| crystal | space group | system | functional | computed band-gap energy [eV] | measured |
|---|---|---|---|---|---|
| NiAl3 | Pnma | - | DFT-r2SCAN | 0.0 | band gap 0 eV (metallic, no gap) |
| zirconium copper silicide ZrCuSi$_{2}$ | P4/nmm | (100) surface plane, 5.5-Å-thick slab | DFT-PBE | 0.0 | - |
| indium gallium arsenide In$_{2}$GaAs$_{3}$ | I$\bar{4}$m2 | (100) surface plane, 8.4-Å-thick slab | HSEsol | 1.5 | - |
| HfO2 | P42/nmc | (100) surface, 8.8 Å film | DFT-PBE | 3.5 | bulk HfO2 (phase not stated): band gap 6.0 eV |
| ScGaAl2N4 | P4mm | (110) surface, 6.4 Å film | DFT-PBE | 0.9 | - |
| strontium hafnium tin oxide Sr$_{2}$HfSnO$_{6}$ | I4/m | (100) surface plane, 8.5-Å-thick slab | DFT (LDA) | 2.6 | - |
| In$_{6}$Se$_{5}$S | Cm | sheet, 2-layer stack | revPBE+D3(BJ) | 1.1 | - |
| niobium molybdenum sulfide NbMoS$_{3}$ | P2$_{1}$/m | - | WC | 0.0 | - |
| CaCu5-type YCo$_{5}$ | - | - | DFT-PBE | 0.0 | - |
| PtNiCu$_{2}$ intermetallic | Pmm2 | (110) surface plane, 6.3-Å-thick slab | DFT-PBEsol | 0.0 | - |
| ε-GaTe | P-6m2 | sheet, 1 layer | HSE06@PBE | 2.1 | GaTe (C2/m): band gap 1.67 eV (nanostructure, 4 layers, room-temperature photoluminescence peak) |
| AsSbCl3I3 | P3, trigonal | - | r2SCAN+D3(BJ) | 2.9 | - |
| zirconium tantalum carbide ZrTa$_{2}$C$_{3}$ | Pmmn | - | DFT-r2SCAN | 0.0 | - |
| B3SbAs2 | Imm2 | (010) surface, 5.2 Å film | HSEsol | 0.0 | - |
| copper selenide CuSe | P6$_{3}$/mmc | (10$\bar{1}$0) surface plane, 13.4-Å-thick slab | DFT (LDA) | 0.0 | - |
| delafossite CuInO$_{2}$ | R$\bar{3}$m | - | DFT-PBEsol | 0.4 | - |
| ZnO | F-43m | - | PBE0 | 3.0 | band gap 3.27 eV (zinc blende) |
| molybdenum iron boride MoFeB | P$\bar{6}$2m | - | LDA (VWN) | 0.0 | - |
| LaZn$_{3}$Pb$_{2}$ intermetallic | P6/mmm | - | WC | 0.0 | - |
| beta-InSe | - | sheet, 1 ML | HSE06+D3(BJ)-ATM | 2.5 | bulk InSe (P63/mmc): band gap 1.27 eV (300 K, optical absorption) |
| SnSiO$_{4}$ | C222$_{1}$ | - | PBE+D3 | 3.1 | - |
| AlNbO4 | Cmc21 | - | HSE06@PBE | 5.0 | - |
| 4H-PbI$_{2}$ | - | sheet, 1 ML | PBE+D3(BJ) | 2.6 | PbI2 (P63mc): optical gap 2.58 eV (nanostructure, 3 layers, 3 nm, 4 K, exciton photoluminescence peak wavelength) |
| In5AlN6 | P2/m | - | DFT-PBEsol | 0.3 | - |